First-principles data

Fe-Ni-Pb compound Fe$_{2}$Ni$_{9}$Pb (P4/mmm), using the Fe$_{2}$Ni$_{9}$Ge cell parameters
functional: BEEF-vdW
calculated band gap E$_{g}$: 0.00 eV

sodium bismuth titanium oxide NaBiTi$_{2}$O$_{6}$ (P4mm)
functional: HISS
calculated band gap E$_{g}$: 4.54 eV
lab value: Bi0.5Na0.5TiO3 (rhombohedral perovskite, R3c): band gap 3.07 eV (powder, UV-vis absorption)

uranium nickel phosphide UNi$_{2}$P$_{2}$ (I4/mmm)
functional: rev-vdW-DF2
calculated band gap E$_{g}$: 0.00 eV

silver vanadium sulfide AgVS$_{2}$ (R3m), using the NaVS$_{2}$ cell parameters
functional: PBEsol
calculated band gap E$_{g}$: 0.00 eV

Pt3AuBi8 (R-3)
functional: BEEF-vdW
calculated band gap E$_{g}$: 0.00 eV

nickel platinum germanide Ni$_{6}$PtGe$_{4}$ (P3m1), [11-20]–[0001] shear strain: +1.5%
functional: r2SCAN
calculated band gap E$_{g}$: 0.00 eV

Au3Al5 (Pmmm)
functional: MS2
calculated band gap E$_{g}$: 0.00 eV

mercury iodide HgI$_{2}$ (R-3m)
functional: HISS
calculated band gap E$_{g}$: 2.15 eV
lab value: HgI2 (red tetragonal, P42/nmc): band gap 2.1 eV (300 K)

C3H9In (P42/n)
functional: vdW-DF-cx
calculated band gap E$_{g}$: 3.79 eV

Zr5Se6Te4 (P-3m1), +1% biaxial strain in the (0001) plane
functional: r2SCAN
calculated band gap E$_{g}$: 0.00 eV

cesium uranium zirconium telluride CsUZrTe$_{5}$ (Pmma), [001]–[010] shear strain: +2.25%
functional: r2SCAN
calculated band gap E$_{g}$: 0.00 eV

ordered Mo$_{0.5}$W$_{0.5}$Ir$_{2}$Cd (P4/mmm)
functional: TM
calculated band gap E$_{g}$: 0.00 eV

Pb$_{3}$SnSeTe$_{3}$ (R3m)
functional: HSE06
calculated band gap E$_{g}$: 0.71 eV

Mo3Co4Sn2 (P-3m1), +2.25% shear strain between [1-100] and [0001]
functional: PBEsol+DMFT
calculated band gap E$_{g}$: 0.00 eV

Ni-Ag-In compound Ni$_{3}$Ag$_{2}$In (C2), at 10 GPa
functional: LDA
calculated band gap E$_{g}$: 0.00 eV

Mn-Fe-Co compound Mn$_{2}$Fe$_{5}$Co (P3m1)
functional: MVS
calculated band gap E$_{g}$: 0.00 eV

rubidium silver lanthanum chloride Rb$_{2}$AgLaCl$_{6}$ (Fm-3m), biaxially strained by +1.5% in the (110) plane, cell otherwise fixed
functional: HSE06@PBE
calculated band gap E$_{g}$: 4.89 eV

Rh2O3(II)-type In$_{2}$O$_{3}$
functional: r2SCAN
calculated band gap E$_{g}$: 1.55 eV
lab value: In2O3 (Ia-3): band gap 2.89 eV

ordered CoPTe$_{0.625}$Se$_{0.375}$ (P1), (001) biaxial strain, ε = -3%
functional: TPSSh
calculated band gap E$_{g}$: 1.02 eV

ordered BeGeP$_{1.5}$Sb$_{0.5}$ (C2), using the Be$_{2}$Ge$_{2}$P$_{3}$As cell parameters
functional: HSE06
calculated band gap E$_{g}$: 0.92 eV

C$_{14}$H$_{18}$Br$_{2}$At$_{2}$N$_{2}$ (P-1), [100] axis strained by +1.5%, remaining dimensions unchanged
functional: B1WC
calculated band gap E$_{g}$: 3.47 eV

NbW$_{3}$Se$_{5}$Te$_{3}$ (P3m1)
functional: SCAN
calculated band gap E$_{g}$: 0.00 eV

SrCu6F8 (R-3), +2.25% biaxial strain in the (0001) plane, other dimensions held
functional: GW (G0W0@PBEsol)
calculated band gap E$_{g}$: 1.34 eV

GeBr$_{4}$ (C2/c), at 8 GPa
functional: r2SCAN+D3(BJ)
calculated band gap E$_{g}$: 2.76 eV

calcium bismuth sulfide CaBi$_{2}$S$_{4}$ (I422)
functional: GW (G0W0@HSE06)
calculated band gap E$_{g}$: 1.02 eV

GeSbTe$_{3}$ (P2$_{1}$/m)
functional: r2SCAN+rVV10
calculated band gap E$_{g}$: 0.00 eV

ordered Ta$_{0.5}$Nb$_{0.5}$WCo$_{4}$ (P3m1), under uniaxial strain of -3% in the [1-100] direction
functional: HSE06
calculated band gap E$_{g}$: 0.00 eV

tin manganese telluride Sn$_{2}$MnTe$_{4}$ (C2/m), 120° spin spiral
functional: optB86b-vdW
calculated band gap E$_{g}$: 0.00 eV

C$_{4}$H$_{8}$N$_{2}$O$_{2}$Se (P-1)
functional: PBEsol+D3(BJ)
calculated band gap E$_{g}$: 2.39 eV

cobalt iridium germanide CoIrGe$_{2}$ (P2$_{1}$)
functional: PBEsol+DMFT
calculated band gap E$_{g}$: 0.00 eV

yavapaiite-type SrGeP$_{2}$O$_{8}$ (C2/m), (001) biaxial strain, ε = +2.4%
functional: DD-r2SCANH
calculated band gap E$_{g}$: 8.10 eV

Zr2Ta3NbN2 (P4mm), +1.6% biaxial strain in the (001) plane, other dimensions held
functional: HSE06
calculated band gap E$_{g}$: 0.00 eV